Task: estimate the DFT-r2SCAN result for KRh₂As₂ (space group I4/mmm, tetragonal).
Answer: total magnetic moment per atom 0.0 μB/atom

Task: estimate the DFT-r2SCAN result for monoclinic copper oxyselenite.
Answer: total magnetic moment per atom 0.0 μB/atom
When Cu2O(SeO3) (P213) is measured, the net moment is 0.143 μB/atom (at 2 K, by SQUID magnetometry, on a single crystal).

Task: estimate the DFT-r2SCAN result for Cu2ZnSiTeSe3 (space group P1).
Answer: total magnetic moment per atom 0.0 μB/atom

Task: estimate the HSEsol result for alpha-silver orthovanadate.
Answer: total magnetic moment per atom 0.0 μB/atom

Task: estimate the DFT-r2SCAN result for Fe₃GaSi₂ (space group P4/mmm, tetragonal).
Answer: total magnetic moment per atom 0.0 μB/atom

Q: What does r²SCAN+D4 give for LuSb₂₄As₇S₄₈ (space group Cm, monoclinic)?
A: The total magnetic moment per atom is 0.0 μB/atom.

Task: estimate the DFT-r2SCAN result for Sc11Ga20NbO48 (space group F222) (remark: the magnetic order is undecided).
Answer: total magnetic moment per atom 0.0 μB/atom

Q: What does r²SCAN+rVV10 give for AgZn3InS5 (space group C2221)?
A: The total magnetic moment per atom is 0.0 μB/atom.

Q: What does DFT-r2SCAN give for Cs3LaF6 (space group P21/c)?
A: The total magnetic moment per atom is 0.0 μB/atom.

Task: estimate the DFT-r2SCAN result for PtAuGa₂ (space group P3̄m1, trigonal).
Answer: total magnetic moment per atom 0.0 μB/atom

Q: What does DFT-r2SCAN give for Y₄AlSe₃ (space group I4/mmm, tetragonal)?
A: The total magnetic moment per atom is 0.0 μB/atom.

Q: What does HSEsol give for In₁₆BiAs₁₅ (space group I4̄3m, cubic)?
A: The total magnetic moment per atom is 0.0 μB/atom.

Q: What does DFT-r2SCAN give for CaPtCu₄ (space group P6̄m2, hexagonal)?
A: The total magnetic moment per atom is 0.0 μB/atom.

Q: What does DFT-r2SCAN give for Sc₄Zn₃Al (space group R3̄m, rhombohedral)?
A: The total magnetic moment per atom is 0.0 μB/atom.

Task: estimate the r²SCAN+rVV10 result for Sr2IrSi (space group R3m).
Answer: total magnetic moment per atom 0.0 μB/atom

Q: What does r²SCAN+rVV10 give for PbY₂Te₄ (space group Pnma, orthorhombic)?
A: The total magnetic moment per atom is 0.0 μB/atom.

Task: estimate the r²SCAN+rVV10 result for rhenium dioxide trifluoride (space group Cmce, orthorhombic).
Answer: total magnetic moment per atom 0.0 μB/atom

Q: What does r²SCAN+rVV10 give for Ba₂NbN₃ (space group C2/c, monoclinic)?
A: The total magnetic moment per atom is 0.0 μB/atom.

Q: What does DFT-r2SCAN give for Pd₈N (space group Fm3̄m, cubic)?
A: The total magnetic moment per atom is 0.0 μB/atom.

Q: What does r²SCAN+rVV10 give for ErInF6 (space group Fm-3m) (remark: 4f moments left out)?
A: The total magnetic moment per atom is 0.0 μB/atom.

Q: What does DFT-PBEsol give for PdAu₆ (space group R3̄m, rhombohedral)?
A: The total magnetic moment per atom is 0.0 μB/atom.

Q: What does r²SCANh give for ordered Cu₃TaSe₃.₈₇₅S₀.₁₂₅ (space group R3m, rhombohedral)?
A: The total magnetic moment per atom is 0.0 μB/atom.

Task: estimate the DFT-r2SCAN result for Ra₄Ge₂O (space group P2₁/m, monoclinic).
Answer: total magnetic moment per atom 0.0 μB/atom

Task: estimate the DFT-r2SCAN result for Ti₉O₂N₄ (space group P3̄c1, trigonal).
Answer: total magnetic moment per atom 0.0 μB/atom